At the r2SCAN+rVV10 level, PbBiTe2Br (space group R3m, no. 160) shows a volume of 35.0 Å³ per atom.
According to r2SCAN+rVV10, TaWS4 (space group Pm, no. 6) has a magnetic moment of 0.00 μB per atom.
At the a learned potential, on a structure that the potential relaxed and DFT didn't level, Sc3Tl (space group P6_3/mmc, no. 194) shows a volume by a learned potential, on a structure that it relaxed and DFT didn't of 22.77 Å³ per atom, a formation energy by a learned potential, on a structure that it relaxed and DFT didn't of -0.272 eV per atom and an energy above rivals by a learned potential, on a structure that it relaxed and DFT didn't of 12 meV per atom.
According to r2SCAN+U, FeOs2O6 (space group C2) has a density of 9.47 g/cm³ and a states at Fermi level of 0.09 per eV per atom.
According to r2SCAN+rVV10, CuIn3SnP4 (space group R3m, no. 160) has a volume of 26.0 Å³ per atom.
According to r2SCAN, Ba2OS (space group R-3m) has a volume of 26.6 Å³ per atom.
According to r2SCAN, Mn2Ni3RuGa2 (space group R3m, no. 160) has a formation energy of -0.36 eV per atom.
At the r2SCAN level, NiRuP (space group Pnma) shows a formation energy of -0.52 eV per atom.
At the r2SCAN level, TlCuSe (space group P4/nmm, no. 129) shows a density of 8.27 g/cm³, an energy above competing phases of 28 meV/atom and a cohesive energy of 3.13 eV/atom.
According to PBEsol, Ba3Nb4O12 (space group P4/mmm, no. 123) has a volume of 13.8 Å³ per atom.
At the r2SCAN level, Cd3ZnS4 (space group P-43m, no. 215) shows a formation energy of -0.84 eV per atom.
At the r2SCAN level, Cu4MnS4 (space group I-42m, no. 121) shows a magnetic moment of 0.33 μB per atom.
At the r2SCAN level, Mn4Ni3Pt (space group I4/mmm, no. 139) shows a magnetic moment of 0.00 μB per atom.
According to PBEsol+DMFT at 600 K with a fixed double counting, paramagnetic, ReMnSi (space group Pnma) (double counting: fixed, kelvin: 600) has a paramagnet's gap by DMFT of 0.0 eV, a paramagnet's largest lasting local moment along one axis by DMFT of 3.0 μB and a largest instantaneous local moment along one axis by DMFT of 3.32 μB.
At the r2SCAN level, scheelite-type CaMoO4 (space group I4_1/a, no. 88) shows a calculated least direct gap of 3.80 eV. Experimentally, it has a band gap of 3.87 eV (powder, optical band gap).
At the HSEsol level, MgBe2P2 (space group P-3m1, no. 164) shows a calculated least direct gap of 3.48 eV, a density of 2.47 g/cm³ and an energy above competing phases of -97 meV/atom.
At the r2SCAN0 level, RbTlCa2F6 (space group Fm-3m, no. 225) shows a calculated least direct gap of 7.83 eV, a density of 4.60 g/cm³ and an energy above competing phases of 25 meV/atom.
According to r2SCAN+U, Sr3LaFe4O12 (space group R-3c, no. 167) has a volume of 11.6 Å³ per atom.
According to PBE, Ba3AlSe4F (space group I4/mcm, no. 140) has a density of 4.94 g/cm³, an energy above competing phases of 99 meV/atom and a cohesive energy of 4.31 eV/atom.
At the PBE level, Zr3B4H3 (space group R-3m) shows a bulk modulus of 209 GPa.
According to r2SCAN, In2W3O12 (space group P2/c, no. 13) has an electronic permittivity by r2SCAN of 4.47.
According to r2SCAN, KTaF6 (space group Fm-3m, no. 225) has a density of 2.94 g/cm³, an energy above competing phases of 13 meV/atom and a cohesive energy of 5.26 eV/atom.
At the r2SCAN level, W5Os3B2C5 (space group R3m, no. 160) shows a formation energy of -0.11 eV per atom.
At the r2SCAN+rVV10 level, Eu2OIF (space group Cmme, no. 67) shows a largest atomic moment of 6.61 μB, a magnetisation of 1.45 T, a size of the spin polarisation at Fermi level of 100 % and a lead of parallel spins over the best other order of 6 meV per magnetic atom.